Calculated properties

Sc2GaB3N6 (space group Cm) by PET-MAD-S 1.6+D3(BJ) (machine-learned potential) => volume per atom 10 A^3/atom
KYS₂ (space group R3̄m), +1% uniaxial strain along [11-20] by PBEsol (remark: doubtful) => effective mass of electrons 0.55 mₑ
NbMoCN (space group Pmm2) by PBEsol (remark: doubtful: it includes the strain energy of another functional's geometry) => energy relative to the P3m1 ordering with 25% unlike pairs 7.978 meV atom⁻¹
InSe (space group Fm-3m), on the lattice of InTe by rVV10 => density of states N(E) averaged over approximately EF ± 0.2 eV 0.671 states/eV per atom, average vF 6.386 10⁵ m/s
SnGeSi₄O₁₂ (space group C2), -2.4% biaxial strain in the (001) plane by SevenNet-l3i5 (machine-learned potential) => volume per atom 14 A^3/atom
CoNiO₄, 2D slab, -1% uniaxial strain along a shortest lattice vector by PBEsol => density of states N(E) averaged over approximately EF ± 0.2 eV 0.431 states/eV per atom, spin polarization near EF -93.99 %, highest spin moment of any atom 0.716 μ_B, elastic strain energy 1.024 meV atom⁻¹, σ2D (uniaxial, tensile positive) -1.432 N/m
ordered InTe₀.₅Se₀.₅, 2D slab, -2% biaxial strain in its plane by PET-OMat-S (machine-learned potential) (remark: without LO-TO splitting) => top zone-centre optical mode 208 cm⁻¹
alpha-LiAlO2 (space group R-3m), -0.75% biaxial strain in the (0001) plane by PBEsol => theoretical band gap Eg 6.6 eV
Mo₃SnS₅Se₃ (space group P3m1), -3% uniaxial strain along [11-20], other dimensions held by PBE+D3(BJ) => mean distance to the closest neighbouring atom 2.473 Å, shortest Se–neighbor distance in the first coordination shell 2.517 Å, largest Se–ligand distance in the first coordination shell 2.545 Å
K₂ZrMoO₆ (space group P4/mmm), at 8 GPa by r2SCAN => lattice constant a 3.985 Å, unit-cell edge length c 8.003 Å, mass per unit volume 4.720 g/cc, mean distance to the closest neighbouring atom 2.109 Å, shortest O–neighbor distance in the first coordination shell 1.837 Å, largest O–ligand distance in the first coordination shell 1.993 Å
NiTiO2Br2, sheet by PBEsol => highest spin moment of any atom 1.404 μ_B
TiWCu₂S₄ (space group P3m1), at 1 GPa by PBE => volume per atom 16 A^3/atom
Nb₃N₂ (space group R3̄m) by SevenNet-l3i5 (machine-learned potential) => lowest optical phonon frequency at Γ (imaginary shown as negative) -38.02 cm⁻¹
WVSeTe₃ (space group P3m1), on the lattice of WMoSeTe3 by vdW-DF-cx => net magnetization 0.1 Bohr magnetons per atom
h-ScN by PBE => lowest optical phonon frequency at Γ (imaginary shown as negative) 229.9 cm⁻¹
IrV₃O₈ (space group C2/m) by r2SCAN => volume per atom 10 A^3/atom
ordered Cu₂Sn₀.₅Si₀.₅O₄ (space group P2/m) by r2SCAN => density of states N(E) averaged over approximately EF ± 0.4 eV 0.492 states/eV per atom
CaCu₂Si₂ (space group I4/mmm), at 2 GPa by PET-OMat-S (machine-learned potential) => volume per atom 16 A^3/atom; vs experiment: CaCu2Si2 (I4/mmm) at ambient pressure: volume 16.32 Å³/atom (diffraction)
TlInN₂ (space group P3m1) by PBEsol => lattice constant a 3.593 Å, unit-cell edge length c 11.66 Å, mass per unit volume 8.839 g/cc, mean distance to the closest neighbouring atom 2.182 Å, shortest N–neighbor distance in the first coordination shell 2.156 Å, largest N–ligand distance in the first coordination shell 2.255 Å
Hf3ZrS7Se (space group Cm) by PET-OMat-S+D3(BJ) (machine-learned potential) => formation energy per atom -1.7 eV/atom
NaV₂F₇ (space group Cmmm) by PBE+U => net magnetization 0.0 Bohr magnetons per atom
Cs3LuCl3Br3 (space group R3m), at 1 GPa by PBE => effective mass of electrons 0.39 mₑ
ZrWTe₈ (space group P422), +2% biaxial strain in the (110) plane by PET-MAD-S 1.6 (machine-learned potential) => elastic strain energy 5.353 meV atom⁻¹, average in-plane stress (tensile positive) 1.301 GPa
ordered Sn₀.₅Si₁.₅GeC (space group Cmm2), at 5 GPa by r2SCAN => volume per atom 16 A^3/atom
W3MoS8 (space group Imm2), -1% uniaxial strain along [100] by GFN1-xTB (tight binding) => theoretical Eg^dir 1.658 eV; vs experiment: Mo0.25W0.75S2 (alloy, P63/mmc): optical gap 1.9 eV (1 layer, reflectance contrast at room temperature)
Ga₂CS (space group R3m) by PBE => effective mass of electrons 0.32 mₑ
MoGeSi (space group P2₁/m) by PW91 => theoretical band gap Eg 0.0 eV
CdCoO₂ (space group Pmmm), at 4.5 GPa by PBE => lattice constant a 3.186 Å, unit-cell edge length b 3.233 Å, unit-cell edge length c 4.498 Å, mass per unit volume 7.288 g/cc, mean distance to the closest neighbouring atom 2.249 Å, shortest O–neighbor distance in the first coordination shell 2.249 Å
ordered TiSi₀.₅Ge₁.₅ (space group C2) by r2SCAN => shortest Ge–neighbor distance in the first coordination shell 2.596 Å, largest Ge–ligand distance in the first coordination shell 2.879 Å
SrPbSn₂O₆ (space group P4/mmm) by HSE06 => theoretical band gap Eg 3.2 eV
ordered Cd₀.₅Zn₀.₅O (space group P3m1), +1% biaxial strain in the (0001) plane by HSEsol => theoretical band gap Eg 1.3 eV
ordered In₀.₅Ga₀.₅Se (space group R3m) by PBE+D3(BJ) => theoretical Eg^dir 0.325 eV